Calculated properties

## Ti$_{3}$NbCu$_{2}$ (P4/mmm)
PET-OMat-S (machine-learned potential) results
bulk modulus B$_{0}$: 122 GPa

## RaPb$_{2}$P$_{2}$ (P$\bar{3}$m1)
PET-MAD-S 1.6 (machine-learned potential) results
heat of formation: -0.33 eV atom⁻¹

## AgZrP$_{2}$ (P4/nmm)
HSE06 results
computed E$_{gap}$: 0.00 eV

## NbW$_{2}$MoS$_{8}$ (Pmm2), strained +1.2% in shear between [001] and [100]
rev-vdW-DF2 results
D(E) averaged from about 0.4 eV below to about 0.4 eV above E$_{F}$: 0.297 states/eV per atom
strain energy E$_{s}$: 0.662 meV/atom
tangential stress: 0.989 GPa

## YSO (P1)
PBEsol results
hole effective mass (harmonic mean over directions): 1.564 m0
energy difference ΔE with respect to the Cm arrangement having 82% dissimilar-atom pairs: -144.2 meV/atom

## wurtzite zinc telluride
LDA results
average electron effective mass: 0.07 m0
lab value: ZnTe (cubic (Td), F-43m): electron mass = 0.12 m_e (single crystal)

## Sr$_{3}$Li$_{4}$Si$_{2}$ (C2/m)
PBEsol results
computed E$_{gap}$: 0.00 eV

## cubic mercury telluride (F$\bar{4}$3m), (110)-plane biaxial strain: -2%
r2SCAN-L results
computed E$_{gap}$: 0.00 eV
lab value: unstrained HgTe (zincblende, F-43m): band gap = 0.0 eV (298 K, zero-gap, direct)

## SeOCl$_{2}$ (P2$_{1}$/m), under 1.5 GPa
r2SCAN+D3(BJ) results
onset energy of strong light absorption (abs. coeff. 10/μm): 3.532 eV
R(589 nm): 15.47 %
refractive index n (λ = 589 nm): 2.296
k (589 nm): 0.000
refractive index n (λ = 193 nm): 1.218
k (193 nm): 0.648

## Sr$_{3}$Sb$_{2}$P (P$\bar{6}$2m), strained +1.2% in shear between [1$\bar{1}$00] and [11$\bar{2}$0]
HSE06 results
computed E$_{gap}$: 0.45 eV

## Fe3Si (Fm-3m)
r2SCAN+rVV10 results
volume: 11.1 Å³/atom
lab value: volume = 11.34 Å³/atom (diffraction)

## Sn$_{2}$TiS$_{4}$Se$_{2}$ (C2/m)
LDA results
remark: doubtful: it includes the strain energy of another functional's geometry
heat of formation: -0.73 eV atom⁻¹

## Cu$_{2}$ZnO$_{4}$ (I4$_{1}$/a), (001)-plane biaxial strain: -2.4%
PBEsol results
computed E$_{gap}$: 0.53 eV

## Ca2Pd3AgIn4 (P-4m2)
MACE-MPA-0 (machine-learned potential) results
C$_{44}$: 10.63 GPa
Hill-averaged Poisson ratio: 0.443

## CeNi$_{2}$P$_{2}$ (I4/mmm), (100)-plane biaxial strain: -1.6%
r2SCAN results
volume: 14.1 Å³/atom

## Sr$_{3}$SiN$_{3}$ (R$\bar{3}$)
PBEsol results
volume: 17.9 Å³/atom

## Ti$_{2}$Si$_{2}$O$_{7}$ (C2/m)
r2SCAN+SOC results
total magnetic moment per atom: 0.18 μB/atom

## CuCNS (P6$_{3}$mc), -2.4% uniaxial deformation along [1$\bar{1}$00]
PBEsol results
remark: without LO-TO splitting
top zone-centre optical mode: 2197 cm^-1
lab value: unstrained CuCNS (3-layer polytype, R3m): highest zone-centre phonon = 2173 cm⁻¹ (powder, Raman)

## Ga$_{2}$BN$_{3}$ (Imm2), under 10 GPa
GAM results
average electron effective mass: 0.29 m0

## AgAsSe (P2$_{1}$/m)
MS0 results
remark: doubtful: it includes the strain energy of another functional's geometry
heat of formation: 0.00 eV atom⁻¹

## MnCo$_{7}$ (P$\bar{6}$m2)
MEAM (force field) results
bulk modulus B$_{0}$: 193 GPa

## RbTl2TaSe4 (I-42m)
GAM results
average electron effective mass: 2.19 m0

## MnIr3 (I4/mmm), spins 120° spiral
LDA results
D(E) averaged from about 0.4 eV below to about 0.4 eV above E$_{F}$: 0.955 states/eV per atom
largest atomic spin magnetic moment: 1.833 μB

## SrCaZnP$_{2}$ (Cmc2$_{1}$)
PET-OMat-S+D3(BJ) (machine-learned potential) results
heat of formation: -1.03 eV atom⁻¹